InScO3 [R3c], (11-20) surface, 5.5 Å film; DFT (PBE); mean nearest-neighbour distance 2.042 angstrom; slab thickness between the outermost nuclei 4.584 angstrom; min. internuclear distance 1.918 angstrom
Pt₂S₂SeTe [P3m1], nanosheet, 2-layer stack; PBE+D3(BJ); cleavage energy E_cl 0.78 J m⁻²
Hf₃Se₅S, nanosheet; HSE06 hybrid DFT; E_vac − E_CBM 4.79 eV
PbSiCS [R3m], nanosheet, 1-layer slab; r2SCAN meta-GGA; hole effective mass (harmonic mean over directions) 0.454 m_0
InTe [R3m]; PBEsol+D3(BJ); formation enthalpy -0.23 eV atom⁻¹ [experiment: InTe (I4/mcm): formation enthalpy = -71.2 kJ/mol (298.15 K, direct synthesis in a calorimetric bomb)]
ScTaO4 [C2/c], La substituting for Sc, 1 in 4; r2SCAN meta-GGA; substitution energy E_sub 0.42 eV
beta-Ge3N4 [P63/m], neutral Ge vacancy, 28-atom cell, Ge-rich; DFT (PBEsol); defect formation energy 9.41 eV
Ga3As2Sb [Cm], neutral Sb-on-As antisite, 30-atom cell; DFT (PBE); calculated electronic gap between occupied and empty levels 0.000 eV